First-principles data

## Cs5F4Cl (space group C2/m)
HSE06 results
V/N: 31.0 Å^3/atom

## Cu3TaS2Te2 (space group Cmm2, orthorhombic), at a pressure of 6 GPa
PBEsol results
V/N: 20.1 Å^3/atom

## VRuCoSi3 (space group R3m, rhombohedral)
TM results
V/N: 13.9 Å^3/atom

## Au3SnBiSb (space group Cmcm, orthorhombic)
LDA results
V/N: 22.9 Å^3/atom

## Hf8Rh2AgAu (space group I4/mmm)
HSE06 results
V/N: 19.7 Å^3/atom

## BaPt4In (space group F-43m, cubic)
PBEsol results
V/N: 19.2 Å^3/atom

## Nb2W5 (space group R-3m), -0.5% biaxial strain in the (0001) plane
HSE06 results
V/N: 16.2 Å^3/atom

## CaNiCuSi2 (space group I-4m2, tetragonal)
MACE-MPA-0 (machine-learned potential) results
V/N: 15.9 Å^3/atom

## Lu2Pt2Al (space group Immm)
SevenNet-l3i5 (machine-learned potential) results
V/N: 20.2 Å^3/atom

## NaCl-type barium selenide
AM05 results
V/N: 35.7 Å^3/atom
measured: volume 35.94 Å³/atom (diffraction)

## VMo (space group Cmmm)
r²SCAN+SOC results
V/N: 14.4 Å^3/atom

## orthorhombic TiPd martensite
PBEsol results
V/N: 15.1 Å^3/atom
measured: TiPd (Pm-3m): volume 16.08 Å³/atom (diffraction)

## Rh3Sn (space group Pm-3m, cubic)
LDA results
V/N: 14.7 Å^3/atom

## Mg4Sn3GeN8 (space group P1, triclinic)
PET-OMAD-S (machine-learned potential) results
V/N: 13.4 Å^3/atom

## AuCdAlS3 (space group Cm, monoclinic)
optB88-vdW+U results
V/N: 22.8 Å^3/atom

## Nb2MoPd (space group P4/mmm, tetragonal)
PET-MAD-S 1.6 (machine-learned potential) results
V/N: 16.7 Å^3/atom

## TiNbMo3 (space group R3m, rhombohedral)
r2SCAN results
V/N: 16.1 Å^3/atom

## BaIn2Te4 (space group I422)
MACE-MPA-0 (machine-learned potential) results
V/N: 39.5 Å^3/atom

## IrPdAl4 (space group C2/m)
MACE-MPA-0 (machine-learned potential) results
V/N: 14.5 Å^3/atom

## NbMo (space group Fd-3m, cubic)
PBEsol+SOC results
V/N: 16.3 Å^3/atom

## Nb2BP (space group P63/mmc)
HISS results
V/N: 13.8 Å^3/atom

## KBrF (space group I4/mmm)
r²SCAN+D3(BJ)-ATM results
V/N: 23.4 Å^3/atom

## V3W5 (space group Im-3m, cubic), +0.75% biaxial strain parallel to (110)
r2SCAN results
V/N: 14.9 Å^3/atom

## Hf3PtAl3Si2 (space group P-62m, hexagonal)
SCAN+rVV10 results
V/N: 16.3 Å^3/atom

## Rb2SeBr4I2 (space group C2/m, monoclinic)
BEEF-vdW results
V/N: 39.9 Å^3/atom

## Hf3ZrGe4Sb4 (space group I4mm, tetragonal), at a pressure of 3 GPa
HSE06 results
V/N: 20.1 Å^3/atom

## Cs2ZnF4 (space group I4/mmm, tetragonal)
HSEsol+SOC results
V/N: 18.3 Å^3/atom

## LaSc5N6 (space group P-3m1, trigonal)
r2SCAN results
V/N: 12.4 Å^3/atom

## Zr4S7Te (space group R3m)
r2SCAN results
V/N: 24.9 Å^3/atom

## Ca2ZnTe2S (space group Immm, orthorhombic)
SevenNet-0 (machine-learned potential) results
V/N: 27.9 Å^3/atom

## SrCaAuBi (space group F-43m)
MACE-MPA-0 (machine-learned potential) results
V/N: 29.9 Å^3/atom

## TiMoCo2 (space group Cmmm, orthorhombic)
PBEsol results
V/N: 12.5 Å^3/atom